DFT results

Within optB88-vdW, BaSrMgAs2 (space group Cmc21) (remark: doubtful: it includes the strain energy of another functional's geometry) is found to have a heat of formation of -1.18 eV/atom.
CrCu5 (space group Cmmm) was studied in optB88-vdW (remark: not the ground state; doubtful: it includes the strain energy of another functional's geometry), where its heat of formation equals 0.15 eV/atom.
Within r2SCAN, L21 AlRu2Ti is found to have a heat of formation of -0.84 eV/atom.
calcium zirconium oxide (space group No. 167) was studied in LDA (remark: doubtful: it includes the strain energy of another functional's geometry), where its heat of formation equals -3.66 eV/atom. In the lab, CaZrO3 (Pnma) shows a formation enthalpy of -1776 kJ/mol (powder, 298.15 K, hydrofluoric acid solution calorimetry).
Within MS-B86bl, ordered Cd0.75Zn0.25O (space group No. 215) is found to have a heat of formation of -0.95 eV/atom.
Within PBEsol, Sc3CoIrSn (space group I4/mmm) is found to have a heat of formation of -0.68 eV/atom.
Within HSE06, InPtZr (space group No. 194) (remark: doubtful: it includes the strain energy of another functional's geometry) is found to have a heat of formation of -0.91 eV/atom.
Within LDA, lithium aluminum disulfide (space group No. 122) is found to have a heat of formation of -1.38 eV/atom.